[HSE06] HfSiC2 (space group Pmc21), -3.6% biaxial strain in the (001) plane: computed smallest direct gap = 1.054 eV, energy relative to the unstrained cell = 33.53 meV/atom, mean in-plane stress, positive in tension = -11.13 GPa
[PBEsol] trigonal CdSn2Se2Te (space group P3m1, no. 156), +3% biaxial strain in the (0001) plane, other dimensions held (remark: without LO-TO splitting): top optical phonon = 135 cm⁻¹
[PBEsol] VMoP2 (space group Pmm2), 3 + 3 superlattice: energy of formation = -0.85 eV per atom
[HSE06] hexagonal Mg3N2 (space group P6_3/mmc, no. 194), -2.25% biaxial strain in the (0001) plane, other dimensions held: mean distance to the nearest neighbour = 2.037 Å, shortest distance from N to its first shell of neighbours = 1.949 Å, longest distance from N to its first shell of neighbours = 2.173 Å
[HSE06] cubic PtCu3 (space group Pm-3m, no. 221), +2.4% biaxial strain in the (001) plane (remark: without LO-TO splitting): top optical phonon = 223 cm⁻¹
[r2SCAN+SOC] tetragonal CaMg2Zn3 (space group P4/mmm, no. 123): volume = 19.4 Å³ per atom
[AM05] monoclinic Sr2InTaO6 (space group C2/m, no. 12): volume = 13.4 Å³ per atom [expt.: volume = 13.61 Å³/atom (diffraction)]
[PBEsol] Cu3AsS4 (space group P-43m), +3% biaxial strain in the (111) plane, other dimensions held: lowest optical phonon at the zone centre (negative if imaginary) = 82.15 cm⁻¹
[SevenNet-0 (machine-learned potential)] monoclinic Gd3GaO6 (space group Cm, no. 8): energy of formation = -2.96 eV per atom
[r2SCAN+D3(BJ)] monoclinic Na2TiO3 (space group C2/c, no. 15) (remark: without LO-TO splitting): top optical phonon = 806 cm⁻¹
[PET-OMAD-S (machine-learned potential)] tetragonal Sc2ZnGa (space group P4/mmm, no. 123): shear modulus (Hill average) = 45.20 GPa, Young's modulus (Hill average) = 114.1 GPa, elastic constant C11 = 160.6 GPa, elastic constant C12 = 13.03 GPa, elastic constant C13 = 65.66 GPa, elastic constant C33 = 108.3 GPa
[r2SCAN] orthorhombic TiNbGe2Si2 (space group F222, no. 22): volume = 15.1 Å³ per atom